Computed values

Compound  Symmetry  Functional  Remark  Result  measured
ottemannite tin sesquisulfide  -  HSE06, corrected for spin-orbit coupling  -  calculated band gap 1.59 eV  band gap 1.15 eV (powder, optical measurement)
B33 ZrNi  Cmcm  vdW-DF3-opt2  -  longitudinal speed of sound 5.13 km/s; transverse speed of sound 2.27 km/s; Debye temperature 294 K  Debye temperature 270 K (CrB type)
orthorhombic barium orthosilicate  -  revPBE+D3  -  volume 16.1 Å³ per atom  volume 15.84 Å³/atom (diffraction)
CaWO4  I41/a  BLYP  the highest polar mode's  TO phonon at Γ 755 cm⁻¹  -